Computed values

Na₂CdGeSe₂S₂ (C2) by GGA-PBEsol => volume 22 Å³ per atom
VCo (Cmmm) by LDA => volume 11 Å³ per atom
Be₂Cl₃I (Cm) by CAM-B3LYP => calculated band gap 9.3 eV
Ta4GeSiN2 (P-6m2) by SCAN => density of states within about 0.2 eV of the Fermi level 0.397 states/eV per atom
GeBi₂S₄ (R3̄m) by LDA (remark: without LO-TO splitting) => top optical phonon 273 cm⁻¹
YSc₂GaN₄ (Pmm2), on the lattice of YIn2GaN4 by GGA-PBEsol (remark: without LO-TO splitting) => top optical phonon 590 cm⁻¹
K₂ZnPbO₄ (P2/m), on the lattice of K2CdPbO4 by GW (G0W0 from r²SCAN) => calculated band gap 2.1 eV
CuGeBiTe (R3m) by LDA => energy of formation 0.1 eV per atom
BaCuZnAl (R3m) by r²SCAN => resistivity at 300 K 31 μΩ cm
ScMnGe (P-62m) by TPSS (remark: doubtful: it includes the strain energy of another functional's geometry) => energy of formation -0.6 eV per atom
FeIn₃ (P4₂/mnm), on the lattice of RuIn3 by GGA-PBEsol => net moment 0.3 μB per atom
Cu3Ag3O2 (P1) by r²SCAN => calculated band gap 0.0 eV
Zn₃STe₂ (Cmc2₁) by GGA-PBEsol => calculated smallest direct gap 1.496 eV
TaNbNi (Ima2) by GGA-PBEsol => energy of formation -0.2 eV per atom
AgZrZn₂ (Amm2), on the lattice of MgZrZn2 by HSEsol => calculated band gap 0.0 eV
ScGaAl₂N₄ (Pm), at 4 GPa by GGA-PBEsol => calculated band gap 3.1 eV
TiTaMnIr (F-43m) by rMS-RPBEl => calculated band gap 0.0 eV
Tl₂Ga₂S₃Se (Cm) by r²SCAN (remark: doubtful: it includes the strain energy of another functional's geometry) => energy of formation -0.7 eV per atom
WSiC2 (Pmn21) by r²SCAN => density of states within about 0.2 eV of the Fermi level 0.454 states/eV per atom
BaSr2MgAg2 (I4mm) by HSE => calculated band gap 0.0 eV
SrPbZnO₂ICl (Cm) by r²SCAN => mean electron mass 0.73 electron masses
Sb₂Se₂Te (C2/m) by LDA => volume 27 Å³ per atom [experimental value: Sb2Se2Te (R3m): volume = 28.79 Å³/atom (diffraction)]
Ca₂RuH₆ (Fm3̄m) by LDA => mean electron mass 0.64 electron masses
Mo₃SiGe₅ (C2) by HSE => calculated band gap 0.4 eV
Y₂AlInI₈ (P1̄) by LMBJ => calculated band gap 1.1 eV
LaPdAsF (P4/nmm) by PET-MAD-S 1.6 (machine-learned potential) (remark: doubtful: it relaxed to a cell whose proportions differ from the given one's by over 8%) => energy of formation -2.2 eV per atom
Li2ZnGeTe4 (I-42m) by SCAN (remark: doubtful: it includes the strain energy of another functional's geometry) => energy of formation -0.5 eV per atom
KBiO₂ (C2/c) by r²SCAN => energy of formation -1.5 eV per atom
CrMoSi₄C₆ (P3m1) by PET-OMat-S (machine-learned potential) => lowest optical phonon at the zone centre (negative if imaginary) 82.69 cm⁻¹
ScPd₅As (P4/mmm) by r²SCAN+D3(BJ) => calculated band gap 0.0 eV
HgP2 (P-3m1) by MS2 => density of states within about 0.2 eV of the Fermi level 0.027 states/eV per atom
Lu₂CN₂O₂ (P6₃/mmc), on the lattice of Y2CN2O2 by r²SCAN => calculated band gap 4.2 eV